DFT results

SrAg3Au8 (space group R3m) / r²SCAN / mean interband ε2 from 800 to 2500 nm 42
Ca<sub>2</sub>TaMoO<sub>6</sub> (space group P2<sub>1</sub>/m) / r²SCAN+U / mean Bader charge (Ca) 1.60 e / mean Bader charge (Ta) 2.97 e / mean Bader charge (Mo) 1.98 e / mean Bader charge (O) -1.36 e
CaLa<sub>2</sub>Te<sub>3</sub> (space group Immm) / r²SCAN+rVV10 / resistivity times mean free path along worst axis 30.9 ×10⁻¹⁶ Ω m²
CaY<sub>2</sub> (space group I4/mmm) / r²SCAN / field gradient Vzz (Ca) -1.00 ×10²¹ V/m² / field gradient's asymmetry (Ca) 0.00 / quadrupole coupling size (Ca) 0.991 MHz / highest NQR line (Ca) 0.212 MHz / field gradient Vzz (Y) 3.70 ×10²¹ V/m² / field gradient's asymmetry (Y) 0.00
Ba<sub>6</sub>GeP<sub>2</sub> (space group C2/m) / r²SCAN+rVV10 / elastic constant (C44) 10.8 GPa / elastic constant (C55) 9.9 GPa / elastic constant (C66) 5.5 GPa / elastic constant (C15) 1.1 GPa / elastic constant (C25) -0.5 GPa / elastic constant (C35) -3.3 GPa
Sc3Hf3MnTe2 (space group P-62m) / r²SCAN / computed band gap with spin-orbit coupling 0.00 eV
Hf<sub>4</sub>Mn<sub>3</sub>Ru (space group P4/mmm) / r²SCAN / net spin moment (with spin-orbit coupling) 2.81 μB per formula unit
K<sub>7</sub>BaLu<sub>2</sub>B<sub>15</sub>O<sub>30</sub> (space group R32) / r²SCAN / field gradient Vzz (Ba) -28.9 ×10²¹ V/m² / field gradient's asymmetry (Ba) 0.00 / quadrupole coupling size (Ba) 165 MHz / highest NQR line (Ba) 82.4 MHz / field gradient Vzz (Lu) -6.28 ×10²¹ V/m² / field gradient's asymmetry (Lu) 0.00
LiB(OH)<sub>4</sub> (lithium metaborate dihydrate) (space group Pbca) / HSE / computed least direct gap 7.56 eV / computed band gap with spin-orbit coupling 7.56 eV
CaMgSi<sub>2</sub>O<sub>6</sub> (calcium magnesium metasilicate) (space group C2/c) / r²SCAN shifted to the HSE06 gap / refractive index at 589 nm (at 4° from a) 1.60 / refractive index at 589 nm (along b) 1.61 / refractive index at 589 nm (nearly perpendicular to the ab plane) 1.62; vs experiment: refractive index 1.695 (powder, white light)
Ta<sub>4</sub>BTe<sub>8</sub> (space group Pbam) / r²SCAN+rVV10 / wavelength (dip in reflectance) 650 nm / reflectance (dip in reflectance) 37 %
Zr6PdBi2 (space group P-62m) / r²SCAN / interband ε2 (3 eV) 13 / interband ε2 (5 eV) 9.3
CaZr<sub>4</sub>O<sub>9</sub> (space group C2/m) / r²SCAN / volume 12.4 Å³/atom
BaSmCl<sub>5</sub> (space group C2/c) / r²SCAN+rVV10 / hole mass (at 17° from a) 0.83 m_e / hole mass (at 17° from the normal to the ab plane) 1.8 m_e / hole mass (along b) 4.1 m_e
RbTlSnI<sub>4</sub> (space group I4mm) / r²SCAN+rVV10 / mean electron effective mass 0.21 m_e
MnHfTiO<sub>6</sub> (space group P4<sub>2</sub>nm) / HSE / sizes of the largest moments within atomic spheres (Mn) 2.64 μB